First-principles data

Within PET-OMat-S (machine-learned potential), SnGe3 [#160] is found to have an average volume per atom of 27.1 Å³/atom.
Within PBE+D3(BJ), Hf2ZrSe6 [#12] is found to have an average volume per atom of 24.3 Å³/atom.
In experiments on Ca3GeO (Pm-3m), the volume is 21.14 Å³/atom (diffraction). cubic inverse perovskite Ca3GeO was studied in PBEsol, where its average volume per atom equals 20.5 Å³/atom.
Within Stillinger-Weber (force field), Hg4ZnSeTe4 [#160] is found to have an average volume per atom of 31.4 Å³/atom.
In the lab, CuGaSe2 (I-42d) shows a volume of 21.76 Å³/atom (293 K, diffraction). Within PBEsol, chalcopyrite CuGaSe2 [I-42d] is found to have an average volume per atom of 21.5 Å³/atom.
Within r2SCAN, Sr4HfTiZr2O12 [P4/m] is found to have an average volume per atom of 13.4 Å³/atom.
In the lab, YTaO4 (P2/c) shows a volume of 12.21 Å³/atom (diffraction). Within r2SCAN, M'-YTaO4 [#13] is found to have an average volume per atom of 12.3 Å³/atom.
MgZnO2 [#141] was studied in PBE, where its average volume per atom equals 9.9 Å³/atom.
Within rev-vdW-DF2, WSeTe [P-3m1] is found to have an average volume per atom of 23.0 Å³/atom.
In experiments on Co2B (I4/mcm), the volume is 8.85 Å³/atom (diffraction). Co2B [#140] was studied in PBEsol, where its average volume per atom equals 8.4 Å³/atom.
Within PET-MAD-S 1.6 (machine-learned potential), LaPtGa [P-62m] is found to have an average volume per atom of 22.0 Å³/atom.
Within PBE, K2CdSiSe4 [#82] is found to have an average volume per atom of 31.2 Å³/atom.
Within PBEsol, Rh2CoNiTi4 [P4/mmm] is found to have an average volume per atom of 13.7 Å³/atom.
Pb4TeS2Se [#47] was studied in SevenNet-0 (machine-learned potential), where its average volume per atom equals 30.0 Å³/atom.
Within LDA, CSi3 [#8] is found to have an average volume per atom of 14.6 Å³/atom.
NiRhCuAl [#25] was studied in PBEsol, where its average volume per atom equals 12.3 Å³/atom.
Within MACE-MPA-0 (machine-learned potential), Cs2Li2SiO4 [P-1] is found to have an average volume per atom of 16.8 Å³/atom.
WCoMo2 [C2/m] was studied in PBEsol, where its average volume per atom equals 14.3 Å³/atom.
PbSi3Ge4 [#215] was studied in PBE, where its average volume per atom equals 24.4 Å³/atom.
Within PBE+D3(BJ), SnPtS4 [#10] is found to have an average volume per atom of 20.0 Å³/atom.
AlGaSbAs [Pmm2] was studied in PBEsol+D3(BJ), where its average volume per atom equals 25.1 Å³/atom.
Cs2KScH6 [#225] was studied in PBE, where its average volume per atom equals 20.7 Å³/atom.
Rb2CdI2Cl2 [I4/mmm] was studied in PET-MAD-S 1.6 (machine-learned potential), where its average volume per atom equals 36.3 Å³/atom.
Al2In3GaN6 [#8] was studied in PBEsol, where its average volume per atom equals 12.9 Å³/atom.
In the lab, SrSi2 (I41/amd) shows a volume of 22.63 Å³/atom (diffraction). alpha-ThSi2-type SrSi2 was studied in PET-OMat-S (machine-learned potential), where its average volume per atom equals 23.0 Å³/atom.
Within PBEsol, Ba2Mn2OSe2F2 [#139] is found to have an average volume per atom of 19.2 Å³/atom.
Within EAM (force field), FeCo2Pt [#47] is found to have an average volume per atom of 11.8 Å³/atom.
Si3GeO8 [#156] was studied in rigid-ion Morse (force field), where its average volume per atom equals 17.9 Å³/atom.
Within PBE+D3(BJ), BiSbSe3 [R3m] is found to have an average volume per atom of 27.2 Å³/atom.
Within PBE, In2Al3P2As3 [#8] is found to have an average volume per atom of 24.6 Å³/atom.
Within PBE, spinel ZnIn2O4 [Fd-3m] is found to have an average volume per atom of 13.3 Å³/atom.
Within LDA, Al3As2Sb [#119] is found to have an average volume per atom of 24.2 Å³/atom.